FeCo2Ni (I-4m2), (100) surface, 5.2 Å film by GGA-PBEsol -> work function φ 4.78 eV
orthorhombic Mo1 Si6 W2 (Immm), arsenic replacing silicon (AsSi) (next to 1 Mo, 5 Si and 4 W), sublattice concentration 1/18 by PET-OMat-S (machine-learned potential) -> energy of substitution 1.15 eV
cubic gallium(III) phosphide by SCAN -> V/N 20.3 A^3/atom; vs measured: volume = 20.24 Å³/atom (diffraction)
zirconium orthogermanate (ZrGeO4), (001) film, ≈10-Å-thick layer by GGA-PBEsol -> computed smallest valence-to-conduction band gap at the same k-point 3.906 eV
Zn2AsBr (R3m), sheet, 1 layer by PBE+D3(BJ) (remark: doubtful: the gap is so narrow that the bands may be crossed or inverted) -> computed smallest valence-to-conduction band gap at the same k-point 0.124 eV
monoclinic Br1 I1 Nb1 O1 (C2), sheet, 2-layer stack by GGA-PBE -> computed smallest valence-to-conduction band gap at the same k-point 0.891 eV
bronze-phase titania(1 0 0) slab, thickness t = 11.7 Å by GGA-PBEsol -> surface energy γ 0.81 J m-2; vs measured: TiO2 (rutile, P42/mnm): mean surface energy = 2.2 J/m² (anhydrous surface)
trigonal Cr1 Sb2 Ti1 (P-3m1) by PET-OMat-S (machine-learned potential) -> compression modulus 77 GPa
trigonal Fe1 Mn1 Te2 (P-3m1) by GGA-PBEsol -> compression modulus 78 GPa
monoclinic Ge3 Sn4 (C2/m) by GGA-PBE -> computed band gap 0.00 eV
rhombohedral Al1 As1 Ga1 N1(11-20) slab (R3m), thickness t = 7.2 Å by GGA-PBE -> mean NN distance 2.022 angstrom, slab thickness d between the centres of the outermost atoms 6.663 angstrom, shortest nearest-neighbor distance 1.827 angstrom
monoclinic niobium diphosphide (NbP2) (C2/m), (1 0 0) face, thickness t = 7.7 Å by MACE-MPA-0 (machine-learned potential) -> surface energy γ 1.81 J m-2